DFT-r2SCAN run on Al3GaNb2 (R-3m), pressure: 3 GPa finished: lattice constant a = 5.093 Å, lattice constant c = 12.26 Å, density = 6.087 g/cm³, mean distance to the nearest neighbour = 2.665 Å, shortest distance from Al to its first shell of neighbours = 2.517 Å, longest distance from Al to its first shell of neighbours = 2.547 Å
DFT (LDA) run on orthorhombic LaGaO3 (Pnma), +2.4% shear strain between [100] and [010] finished: calculated smallest direct gap = 3.731 eV [measured: unstrained LaGaO3 (Pnma): band gap 4.4 eV]